{"compound": "TiSiC2", "space_group": "P63mc", "system": "+3% uniaxial strain along [0001], other dimensions held", "method": "GGA-PBE", "lowest zone-center optical phonon frequency (negative if imaginary) [1/cm]": 78.44}
{"compound": "FeZnSSe", "space_group": "Cm", "system": "+2.4% biaxial strain in the (001) plane", "method": "GGA-PBE", "highest spin magnetic moment among all atomic sites [Bohr magnetons]": 3.173, "ΔE vs. the undeformed cell [meV per atom]": 8.225, "⟨σ_∥⟩ (tension positive) [GPa]": 2.690}
{"compound": "ZnAl2P2I2", "space_group": "P1", "method": "WC", "remark": "doubtful: it includes the strain energy of another functional's geometry", "energy difference ΔE with respect to the C2 arrangement having 50% dissimilar-atom pairs [meV per atom]": 9.507}
{"compound": "O3-lithium cobalt oxide", "experiment": "volume 8.04 Å³/atom (298 K, diffraction)", "method": "PET-OMat-S (machine-learned potential)", "atomic volume [Å³/atom]": 8.1}
{"compound": "Ba2HfO4", "space_group": "I4/mmm", "system": "-3% [001] uniaxial strain", "method": "GGA-PBE", "ΔE vs. the undeformed cell [meV per atom]": 8.071, "uniaxial stress (tension positive) [GPa]": -5.195}
{"compound": "HfTi3Si4", "space_group": "Pm", "system": "Pm configuration, 30% heteroatomic pairs", "method": "PW91", "electronic density of states near the Fermi level (within about 0.4 eV) [states/eV per atom]": 0.381}
{"compound": "MgHgCl4", "space_group": "P-4m2", "method": "PBE+D3(BJ)", "volumetric mass density [g/cm3]": 3.760, "average nearest-neighbor distance ⟨d_NN⟩ [Å]": 2.447, "unit cell dimension a [Å]": 4.019, "c-axis length [Å]": 10.03, "average distance from the Mg site to its 4 nearest neighbors [Å]": 2.365}
{"compound": "PbGe5C2", "space_group": "P3m1", "system": "at 16 GPa", "method": "rVV10", "remark": "doubtful: the k-mesh, or the interpolation on it, may be too coarse", "electronic density of states near the Fermi level (within about 0.2 eV) [states/eV per atom]": 0.255}